Computed values

YbCuPbSe3 (space group Cmcm) / r2SCAN+SOC / near-Fermi-level density of states (DOS, window half-width ≈ 0.4 eV): 1.789 states/eV per atom
Hf3ZrS5Te3 (space group Pm), neutral missing Hf atom (4-fold site), 24-atom host supercell, chemical potentials taken from the elemental phases / r2SCAN+D3(BJ) / E_f: 5.90 eV
delafossite AgAlO2 (space group R-3m), P substituting for O, 1 in 26 / DFT-HSE06 (remark: doubtful) / calculated largest gap near EF: 0.822 eV [measured: undoped AgAlO2 (R-3m): optical gap = 3.6 eV (powder, diffuse reflectance)]
cesium rubidium palladium sulfide (CsRbPdS2) (space group Imm2), neutral missing Pd atom, supercell of 35 atoms / DFT-HSE06 / calculated electronic gap between occupied and empty levels: 1.332 eV / total spin moment per cell: 2 μB / maximum spin magnetic moment on a single atom: 0.331 μB
cobalt(II) oxide(11-20) (space group P6_3mc), film thickness 8.6 Å / DFT-PBEsol (remark: not the ground state) / mean nearest-neighbour distance: 1.833 Å / slab thickness between the outermost nuclei: 7.056 Å / min. internuclear distance: 1.790 Å
arsenic trioxide, neutral missing O atom (site 2 of 3) in a sheet, 20-atom supercell, O-rich conditions / DFT-PBEsol / E_f: 2.99 eV
rock-salt tin selenide, Be atom occupying a Sn lattice site, 1/27 substitution / DFT-r2SCAN (remark: doubtful: the cells may differ in a second way, such as a distortion that only some of them made, so their differences needn't come from the stated change) / substitution energy: -0.04 eV
AgHS(110) (space group Ama2), film thickness 6.5 Å / DFT (LDA) (remark: doubtful: it includes the strain energy of another functional's geometry) / surface energy γ: 0.27 J/m²